Calculated properties

DFT-r2SCAN predicts that Ir2GeSi [Pmc21] has a magnetic moment per atom of 0.00 μB per atom.
DFT-r2SCAN gives CsBaBiF6 [Cmcm] a density of 5.71 g/cm^3, an energy above the convex hull of competing phases of 51 meV per atom and a cohesive energy of the solid of 4.34 eV/atom.
DFT-r2SCAN predicts that monoclinic AgCdInS3 [P21] has a ΔEf of -0.65 eV/atom.
r2SCAN+rVV10 gives tetragonal Ba4ZnN3F [I4mm] a density of 5.64 g/cm^3, an energy above the convex hull of competing phases of 69 meV per atom and a cohesive energy of the solid of 4.07 eV/atom.
As measured, IrTe2 (C2) has a volume of 23.77 Å³/atom (100 K, diffraction). DFT-r2SCAN gives 1T-IrTe2 a V/N of 25.1 Å³ per atom.
DFT-r2SCAN predicts that orthorhombic Sr2InN [Cmcm] has a ΔEf of -0.65 eV/atom.
DFT-r2SCAN gives triclinic Y10Mg11In12O44 [P1] a calculated lowest direct bandgap of 2.89 eV.
In the lab, Ni6Si2B (P-62m) shows a volume of 10.38 Å³/atom (diffraction). DFT-r2SCAN predicts that hexagonal Ni6Si2B [P-62m] has a V/N of 10.0 Å³ per atom.
VASP (PBEsol with hybrid band edges) gives a crystal of AlN with magnesium doping of 10^16.2 per cm³, thermally annealed at 850 °C following 1250 °C growth at anion share 1 under hydrogen at 10^0 bar (remark: hydrogen from H2 or its compound with the anion, whichever gives it the lower chemical potential) an acceptor ionisation energy of 1.22 eV.
DFT-r2SCAN predicts that tetragonal Ir3Au2B2 [P-4m2] has a density of 17.89 g/cm^3, an energy above the convex hull of competing phases of 65 meV per atom, a cohesive energy of the solid of 5.88 eV/atom and a density of states at the Fermi level of 0.37 per eV per atom.
r2SCAN+rVV10 predicts that monoclinic TlInCl6 [C2/m] has a V/N of 26.2 Å³ per atom.
DFT-r2SCAN predicts that trigonal TbAl2Si2 [P-3m1] has a density of 4.46 g/cm^3, an energy above the convex hull of competing phases of -9 meV per atom and a density of states at the Fermi level of 0.31 per eV per atom.